Computed values

- Sn$_{5}$C$_{4}$O [R-3m]: OFR2 calculated band gap E$_{g}$ 0.0 eV
- intermetallic Au$_{5}$Zn$_{3}$ [P4/mmm]: r2SCAN-L density of states N(E) averaged over approximately E$_{F}$ ± 0.2 eV 0.241 states/eV per atom
- Mg2BeCd2HgTe6 [Pm]: DFT-PBEsol harmonic mean of the directional hole effective masses 0.229 m_0
- cubic ScN: SevenNet-0 (machine-learned potential) volume per atom 11 Å3/atom [lab value: volume 11.39 Å³/atom (diffraction)]
- La$_{2}$Rh$_{4}$Si$_{4}$ON [P4/mmm]: vdW-DF-cx density of states N(E) averaged over approximately E$_{F}$ ± 0.4 eV 0.396 states/eV per atom
- vanadium tin oxide (VSn$_{2}$O$_{6}$) [P4$_{2}$/mnm]: PET-OMat-S (machine-learned potential) (remark: not the ground state) volume per atom 12 Å3/atom
- BaGaBO$_{4}$ [Pnma]: MACE-MPA-0 (machine-learned potential) volume per atom 13 Å3/atom
- NbNi2 [Fd-3m], +1.6% biaxial strain in the (001) plane, other dimensions held: PET-OMat-S (machine-learned potential) strain energy 8.834 meV atom⁻¹, average in-plane stress (tensile positive) 6.544 GPa
- intermetallic NbMoRuCo [F-43m], ε_[111] = -2.4%, uniaxial: DFT-r2SCAN magnetization M 0.7 μB per atom
- hexagonal La$_{2}$O$_{3}$, +2.4% [0001]/[1-100] shear strain: DFT-HSE06 conduction-band effective mass 1.00 m_0
- intermetallic CoPt$_{3}$ [C2/m], parallel magnetic moments: MS0 density of states N(E) averaged over approximately E$_{F}$ ± 0.4 eV 0.844 states/eV per atom, near-E$_{F}$ spin polarization -7.54 %, largest single-site spin moment (m$_{max}$) 2.242 Bohr magnetons [lab value: CoPt3 (Pm-3m): ordered moment 1.64 μB (for Co, polarized neutron diffraction)]
- intermetallic La$_{2}$Bi [I4/mmm]: DFT-PBEsol density of states N(E) averaged over approximately E$_{F}$ ± 0.2 eV 1.387 states/eV per atom